First-principles data

According to PET-OMAD-S (machine-learned potential), ReTeMo2O12 (space group I4mm) has a V/N of 14.5 A^3/atom.
At the PBE level, ZrTiN2 (space group P-6m2) (started as P-6m2) shows a V/N of 10.8 A^3/atom.
At the PBE level, ordered W0.5Mo0.5 (space group #166) shows a V/N of 16.4 A^3/atom.
At the PET-MAD-S 1.6 (machine-learned potential) level, GaIn2BN4 (space group #6) shows a V/N of 12.0 A^3/atom.
At the PET-OMAD-S (machine-learned potential) level, chalcopyrite zinc tin arsenide (space group #122) shows a V/N of 25.1 A^3/atom. As measured, it has a volume of 25.04 Å³/atom (diffraction).
At the PBEsol level, ordered Sn0.5Si0.5Ge4C (space group #8) (-1.6% biaxial strain parallel to (010)) shows a V/N of 19.1 A^3/atom.
According to PET-MAD-S 1.6 (machine-learned potential), PtPdNi2Si4 (space group Pm) (+0.75% uniaxial strain along [010]) has a V/N of 13.5 A^3/atom.
According to MACE-MPA-0 (machine-learned potential), MgMnSSe (space group R3m) (remark: not the ground state) has a V/N of 19.5 A^3/atom.